Simulation summary

| Crystal | Symmetry | System | experiment | Method | Remark | Result |
|---|---|---|---|---|---|---|
| Zr3B2 | P4/mbm | - | - | r²SCAN | - | lattice constant a 6.535 Å; lattice constant c 3.554 Å; density 6.461 g/cm³; mean distance to the nearest neighbour 2.283 Å |
| Nb2Co | I4/mcm | - | - | GGA-PBEsol | - | theoretical band gap 0.00 eV |
| Cd5SeTe4 | I-4 | - | - | GGA-PBEsol | doubtful | static dielectric constant 12.5 |
| ordered ZnInAsSe0.5S0.5 | Pm | under +2.25% shear between [100] and [010] | - | r²SCAN | - | onset of strong absorption (10 per μm) 2.396 eV; reflectance at 589 nm 28.52 %; refractive index at 589 nm 3.271; extinction coefficient at 589 nm 0.253; refractive index at 193 nm 1.740; extinction coefficient at 193 nm 2.200 |
| CrIr3 | Pm-3m | +1.5% uniaxial strain along [111], other dimensions held | - | WC | - | magnetic moment 0.29 μB per atom |
| Ba2Ag4CuGe3 | P-4m2 | - | - | GGA-PBEsol | - | volume 21.9 Å³ per atom |
| Ba3Ti2O3S4 | P6_3 | - | - | GGA-PBEsol | - | electron effective mass 1.64 electron masses |
| Al4NbC5 | I4/m | - | - | SevenNet-l3i5 (machine-learned potential) | - | elastic constant C44 95.24 GPa; Poisson's ratio (Hill average) 0.335; longitudinal speed of sound in a polycrystal 8.560 km/s; transverse speed of sound in a polycrystal 4.260 km/s; elastic Debye temperature 657.2 K |
| Pb4CdS3Se2 | I4/mmm | -2.4% uniaxial deformation along [001] | - | HSE06 | - | mean transverse strain 0.257 % |
| α-YSF | - | - | - | PET-OMAD-S+D3(BJ) (machine-learned potential) | - | elastic constant C44 64.10 GPa; Poisson's ratio (Hill average) 0.265; longitudinal speed of sound in a polycrystal 6.380 km/s; transverse speed of sound in a polycrystal 3.609 km/s; elastic Debye temperature 481.0 K |
| PbZnSSe | P63mc | - | - | MACE-MPA-0 (machine-learned potential) | - | formation energy -0.53 eV per atom |
| AgAlO2 | Pna21 | -1% biaxial strain in the (001) plane | - | HSE06 | - | onset of strong absorption (10 per μm) 4.988 eV; reflectance at 589 nm 9.443 %; refractive index at 589 nm 1.887; extinction coefficient at 589 nm 0.000; refractive index at 193 nm 2.111; extinction coefficient at 193 nm 0.477 |
| Re2Se3Te | P-6m2 | - | - | r2SCAN+D3(BJ) | - | magnetic moment 0.30 μB per atom |
| ordered PbSe0.8Te0.2 | R3m | - | - | r²SCAN | - | volume 33.7 Å³ per atom |
| W3Se4Te2 | Cm | under 4.5 GPa pressure | - | HSE06 | - | theoretical band gap 0.00 eV |
| C5H12Cl2N2Pd | P2_12_12_1 | under 4.5 GPa pressure | C5H12Cl2N2Pd (P212121) at ambient pressure: volume = 10.13 Å³/atom (150 K, diffraction) | rVV10 | - | volume 8.3 Å³ per atom |
| IrCu3Al4 | P4/mmm | - | - | MACE-MPA-0 (machine-learned potential) | - | lowest optical phonon at the zone centre (negative if imaginary) 74.09 cm⁻¹ |
| RhSn2 | Cmce | -2% uniaxial strain along [100] | unstrained RhSn2 (I4/mcm): volume = 19.25 Å³/atom (diffraction) | HSE06 | - | volume 20.1 Å³ per atom |
| Li2CdGeSe2Te2 | Ama2 | - | - | LDA | doubtful: it includes the strain energy of another functional's geometry | energy relative to the Fmm2 order 97.08 meV/atom |
| WPd8 | I4/mmm | on the lattice of WRu8 | - | mTASK | - | density of states within about 0.2 eV of the Fermi level 0.605 states/eV per atom |
| RhIn3 | P4_2/mnm | - | - | r²SCAN | - | volume 22.3 Å³ per atom |
| LaCe2In2 | Imm2 | -1.6% uniaxial deformation along [100] | - | PET-OMat-S (machine-learned potential) | - | volume 30.3 Å³ per atom |
| BaAgPSe4 | I-4 | - | - | HSE06 | - | volume 33.8 Å³ per atom |
| Nb2Mo2CN3 | P3m1 | +2.4% strain along the [0001] axis, no transverse cell relaxation | - | MACE-MPA-0 (machine-learned potential) | - | energy relative to the unstrained cell 12.12 meV/atom; uniaxial stress, positive in tension 14.79 GPa |
| Ba2CaSeO6 | Fm-3m | - | - | r²SCAN | - | volume 13.8 Å³ per atom |
| Nb6FeRu | Pm-3 | - | - | WC | - | theoretical band gap 0.00 eV |
| Sc3Cu4 | I4/mmm | -1.6% equibiaxial strain in (001) | - | HSE06 | - | theoretical band gap 0.00 eV |
| CdAu5Zn2 | I4/mmm | - | - | r²SCAN | - | density of states within about 0.2 eV of the Fermi level 0.290 states/eV per atom |
| ordered Ca2Mg0.5Cd0.5PAs | Cm | +1% equibiaxial strain in (001) | - | r²SCAN | - | theoretical band gap 1.65 eV |
| Co4Pt3 | I4/mmm | - | - | EAM (force field) | - | volume 12.6 Å³ per atom |
| CdCuZn2O4 | P2/m | under 8 GPa pressure | - | GGA-PBEsol | - | volume 10.2 Å³ per atom |
| gray As | - | +1.2% equibiaxial strain in (0001) | unstrained As (R-3m): highest zone-centre phonon = 257 cm⁻¹ (A1g mode, crystalline As, Raman spectroscopy) | rev-vdW-DF2 | without LO-TO splitting | highest zone-center phonon 231 cm⁻¹ |